First-principles data

NbAg2 in P6/mmm, at 12 GPa by HSE06 -> density of electronic states g(E) within roughly 0.2 eV on either side of the Fermi level 0.188 states/eV per atom, average vF 7.139 10⁵ m/s
YRhAu2 in P4/mmm by PET-OMAD-S (machine-learned potential) (remark: without LO-TO splitting) -> highest optical phonon frequency at Γ 195 cm⁻¹
Cs2MgH4 in I4/mmm, -1.6% uniaxial strain along [100] by r²SCAN -> volume 19.4 A^3/atom; vs observed: unstrained Cs2MgH4 (Pnma): volume = 23.59 Å³/atom (diffraction)
Cu3Au-type Pt3Ni, +2.25% shear strain between [110] and [001] by HSE06 (remark: without LO-TO splitting) -> highest optical phonon frequency at Γ 217 cm⁻¹
NbIr2Pt in P4/mmm by MACE-MPA-0 (machine-learned potential) -> maximum zone-centre vibrational frequency of the computational cell 191.5 cm⁻¹, E_mix (ref. NbIr3 and NbPt3, both Pm-3m) -7.247 meV per atom
ScTaP2 in P4/mmm, on the lattice of ScZrP2 by HSE06 -> computed Eg 0.00 eV
Pt2RhCu5 in I4/mmm by PET-OMAD-S (machine-learned potential) -> formation energy from the elements -0.06 eV per atom
MgScPtCu in F-43m by HSE06 (remark: without LO-TO splitting) -> highest optical phonon frequency at Γ 281 cm⁻¹